How well do first-principles methods describe C2H9N11O8 (C2/c)?

Volume
- calculated, PET-OMAD-S+D3(BJ) (machine-learned potential): 8.944 Å³/atom
- calculated, rVV10: 9.139 Å³/atom
- calculated, vdW-DF3-opt2: 9.026 Å³/atom
- calculated, HSE06+D3(BJ): 9.335 Å³/atom
- calculated, r2SCAN+D3(BJ): 8.975 Å³/atom
- measured: 9.46 Å³/atom (298 K, diffraction)